Calculated properties

V2InC in P63/mmc | DFT-r2SCAN | calculated bandgap: 0.0 eV
Ca2Pb in Pnma, no. 62 | DFT-r2SCAN | calculated bandgap: 0.3 eV [measured: band gap = 0.46 eV (PbCl2 type)]
Pr2SnSi2Se8 in Cc, no. 9 | DFT-r2SCAN (remark: 4f levels left out) | calculated bandgap: 1.9 eV
ordered Mg0.75Cd0.25Te in P-4m2, no. 115 | DFT-HSE06 | calculated bandgap: 2.7 eV [measured: Mg0.75Cd0.25Te (alloy, F-43m): band gap = 2.8 eV (film)]
Ti2Fe4Al3 in P-3m1, no. 164 | DFT-r2SCAN | calculated bandgap: 0.0 eV
CaCu2S2 in P-3m1, no. 164 | DFT-HSE06 | calculated bandgap: 2.4 eV
ordered BaHf0.125Ti0.875O3 in I4mm, no. 107 | DFT-HSE06 | calculated bandgap: 3.3 eV
K2NiF4-type Ca2GeO4 | DFT-HSE06 | calculated bandgap: 5.1 eV
Ce3As2N2 in R-3m | DFT-r2SCAN | calculated bandgap: 0.8 eV
GeSe in Cmcm | DFT-HSE06 | calculated bandgap: 0.8 eV [measured: GeSe (orthorhombic): band gap = 1.2 eV (approximate value)]
SrAg3As2 in C2/m, no. 12 | HSE06 with spin-orbit coupling | calculated bandgap: 0.0 eV
MnHf8Te6 in Pmmn, no. 59 | DFT-r2SCAN | calculated bandgap: 0.0 eV